Calculated properties

## PbCdSn2Se4 (space group Imma)
GGA-PBEsol results
V/N: 26 Å3/atom

## HfNiSi3 (space group P2/m), -1.6% equibiaxial strain in (100)
HSE06 results
V/N: 14 Å3/atom

## MgHg2S3 (space group Cm), Imm2 order
SCAN+rVV10 results
V/N: 24 Å3/atom

## Sc5AuAg4 (space group P4/mmm)
MS1 results
V/N: 20 Å3/atom

## LaYAl2O6 (space group Imm2)
r²SCAN results
V/N: 11 Å3/atom

## Ti2ZrRuN4 (space group P-6m2), at 9 gigapascals
HSE12 results
V/N: 10 Å3/atom

## Ti4CoCu3 (space group I4mm)
r²SCAN results
V/N: 14 Å3/atom

## B4PAsSb2 (space group Amm2), at 1 GPa
TPSS results
V/N: 15 Å3/atom

## CsKNa2Mg4P4 (space group I4mm)
GGA-PBEsol results
V/N: 25 Å3/atom

## Mg2ZrTiNi4Bi4 (space group I-4)
GGA-PBEsol results
V/N: 19 Å3/atom

## Ag2I4BrCl (space group Pm)
r²SCAN results
V/N: 36 Å3/atom

## Ti3Co2PtSi3 (space group Cm)
CHGNet 0.3.0 (machine-learned potential) results
V/N: 15 Å3/atom

## Mn4GaC2As (space group P-6m2), at 3 gigapascals
MACE-MPA-0 (machine-learned potential) results
V/N: 11 Å3/atom

## Mn4AgC2As (space group P-6m2)
BEEF-vdW results
V/N: 12 Å3/atom

## Sc4Ir2Zn (space group R-3m)
r²SCAN results
V/N: 19 Å3/atom

## CrTaF6 (space group P4/mmm), ordering with P4/mmm symmetry, 33% of pairs unlike
GGA-PBEsol results
V/N: 16 Å3/atom

## C2H5F6N2Sb (space group P2_1/c)
rVV10 results
V/N: 11 Å3/atom
experimental value: volume 11.39 Å³/atom (143 K, diffraction)

## Pd2AgCu3 (space group I4/mmm)
r²SCAN results
V/N: 14 Å3/atom

## NaBiTi2O6 (space group P4mm)
r²SCAN results
V/N: 13 Å3/atom

## Sn2Pb2SeTe3 (space group P3m1)
r²SCAN+rVV10 results
V/N: 40 Å3/atom

## YLuO3 (space group Pnma), +1.5% equibiaxial strain in (100)
r²SCAN results
V/N: 14 Å3/atom

## In2ZrBr2I4 (space group C2/m)
GGA-PBEsol results
V/N: 36 Å3/atom

## Ca2SnO4 (space group Pbam), -1.5% equibiaxial strain in (001)
GGA-PBEsol results
V/N: 13 Å3/atom
experimental value: unstrained Ca2SnO4 (Pbam): volume 13.02 Å³/atom (diffraction)

## Rb2MgGeS4 (space group I-42m)
PET-MAD-S 1.6 (machine-learned potential) results
V/N: 26 Å3/atom

## CoNi5 (space group P-62m), -1% equibiaxial strain in (0001)
GGA-PBEsol results
V/N: 10 Å3/atom

## α-PbO2, uniaxial strain ∥ [100]: -1.6%
BEEF-vdW results
V/N: 15 Å3/atom
experimental value: unstrained PbO2 (Pbcn): volume 13.49 Å³/atom (diffraction)

## NbFe3Te4 (space group P-43m)
GGA-PBEsol results
V/N: 24 Å3/atom

## CaSbTe2F (space group P4/nmm)
rev-vdW-DF2 results
V/N: 27 Å3/atom

## BaCu2O2 (space group I4_1/amd), +3% equibiaxial strain in (110)
rigid-ion Morse (force field) results
remark: doubtful: it relaxed to a cell whose proportions differ from the given one's by over 8%
V/N: 16 Å3/atom
experimental value: unstrained BaCu2O2 (I41/amd): volume 16.48 Å³/atom (diffraction)

## CrWO3 (space group R-3c)
PET-OMat-S (machine-learned potential) results
V/N: 12 Å3/atom

## La5Ge4 (space group C2/m)
PET-OMAD-S (machine-learned potential) results
V/N: 27 Å3/atom
experimental value: La5Ge4 (Pnma): volume 28.46 Å³/atom (diffraction)

## Sn3Se4Te2 (space group P-6m2)
rev-vdW-DF2 results
V/N: 29 Å3/atom